Calculated properties

[DFT (PBE)] LaFe3Sn2 (P6/mmm): average volume per atom = 20 A^3/atom
[PBE+U] Mg3NiCr8O16 (Cm): average volume per atom = 11 A^3/atom
[MACE-MPA-0 (machine-learned potential)] SnGeSi2O8 (P321), P321 order with 0% unlike pairs: average volume per atom = 19 A^3/atom
[rev-vdW-DF2] Sn4C3Ge (P3m1): average volume per atom = 19 A^3/atom
[DFT (PBEsol)] La5LuO9 (Cm): average volume per atom = 15 A^3/atom
[MACE-MPA-0 (machine-learned potential)] vacancy-ordered double perovskite cesium hexachlorotellurate, at 1 GPa: average volume per atom = 32 A^3/atom [experimental value: Cs2TeCl6 (Fm-3m) at ambient pressure: volume = 31.65 Å³/atom (diffraction)]
[DFT (PBEsol)] Co2FeZn (P4/mmm): average volume per atom = 11 A^3/atom
[DFT (PBE)] ordered Ba0.5Sr0.5In2P2 (P-3m1): average volume per atom = 28 A^3/atom
[MACE-MPA-0 (machine-learned potential)] ordered AlP0.5As0.5 (R3m), +3% biaxial strain in the (0001) plane: average volume per atom = 23 A^3/atom
[PET-MAD-S 1.6 (machine-learned potential)] ordered Cd0.5Hg0.5S0.5Se0.5 (Pmm2): average volume per atom = 28 A^3/atom
[MACE-MPA-0 (machine-learned potential)] GaGeN2 (P63/mmc): average volume per atom = 12 A^3/atom
[DFT-LDA] CsN3 (P4/mmm): average volume per atom = 21 A^3/atom